Task: estimate the DFT (PBEsol) result for a neutral Ag vacancy in AgAuF4 [I4/mcm] (24-atom cell) (remark: doubtful: the moment doesn't fit the electron count, so bands are partly filled on this k-mesh).
Answer: net spin magnetic moment per cell 0.780 μ_B and largest local magnetic moment (spin contribution) 0.212 μ_B

Q: What does DFT (PBE) give for the neutral Sr vacancy (VSr) in cubic TiSrO3 (40-atom cell, from the pure elements)?
A: The ΔEf is 8.3 eV.

Task: estimate the vdW-DF result for Se incorporated on the S sublattice (SeS) in cadmium aluminum sulfide CdAl2S4 [#141] (1 in 16) (remark: doubtful: it includes the strain energy of another functional's geometry).
Answer: substitutional energy 0.6 eV

Task: estimate the DFT (PBE) result for the neutral Si vacancy (VSi) (next to 4 Ge, 1 Mo, 1 Si and 4 W) in MoW2Ge2Si4 [#44] (27-atom cell).
Answer: average outward displacement of the defect's nearest neighbors -0.016 Å and maximum host-atom displacement 0.172 Å

Task: estimate the DFT (r2SCAN) result for a (0001)-oriented surface of hexagonal close-packed Ru (8.6 Å film).
Answer: work function φ 5.0 eV
When the (0001) surface of Ru (P63/mmc) is measured, the work function is 5.4 eV ((0001) face).

Task: estimate the DFT (PBEsol) result for Rb incorporated on the Ba sublattice (RbBa) in ZnBa2TeO6 [#139] (1 in 6).
Answer: calculated E_gap (HOMO-LUMO) 0.000 eV

Task: estimate the DFT (PBE) result for HfZr3N4 [P-6m2].
Answer: electronic density of states near the Fermi level (within about 0.4 eV) 0.273 states/eV per atom

Task: estimate the DFT (PBEsol) result for Pb incorporated on the Pt sublattice (PbPt) in L10 PdPt (under -0.5% of biaxial strain in the (001) plane, 25% Pb).
Answer: unit-cell parameter a 2.738 Å, lattice parameter c 4.095 Å, mean dopant-site bond length (CN = 12) 2.791 Å and change in average atomic volume 4.550 %

Q: What does HSE06@PBE give for ZrSn2S6 [C2/m]?
A: The calculated lowest direct band-gap energy E_dir is 1.704 eV.

Q: What does DFT (r2SCAN) give for a (1 1 0)-oriented surface of thallium lead iodide TlPbI3 [#63] (8.7 Å film)?
A: The nearest-neighbor distance averaged over all atoms is 3.124 Å, the separation of the film's two opposite outermost atomic planes is 7.514 Å and the shortest nearest-neighbor distance is 3.005 Å.

Task: estimate the DFT (r2SCAN) result for Cd substituting for Co in CoTe2 [Pnnm] (1 in 8).
Answer: electronic density of states near the Fermi level (within about 0.4 eV) 0.694 states/eV per atom

Q: What does WC give for a (001) thin film of lead selenide PbSe (about 9 Å thick, with Ba for the outermost Pb)?
A: The VBM depth below vacuum is 3.7 eV.

Q: What does DFT (PBEsol) give for a (10-10)-oriented surface of palladium chromium antimonide PdCrSb2 [#164] (7.1 Å film)?
A: The electronic density of states near the Fermi level (within about 0.2 eV) is 0.554 states/eV per atom, the spin polarization near EF is 34.23 % and the largest local magnetic moment (spin contribution) is 3.023 μ_B.

Q: What does PET-OMat-S (machine-learned potential) give for a (0 1 0)-oriented surface of niobium tungsten vanadium oxide Nb2WVO8 [#35] (3.4 Å film) (remark: not the ground state)?
A: The surface energy σ is 0.9 J m⁻².

Task: estimate the DFT (PBEsol) result for MgB2TiO6 [#148].
Answer: static εr 15

Q: What does MACE-MPA-0 (machine-learned potential) give for a neutral Si vacancy in SiGe2N4 [P21/m] (28-atom cell, from the pure elements)?
A: The ΔEf is 11.2 eV.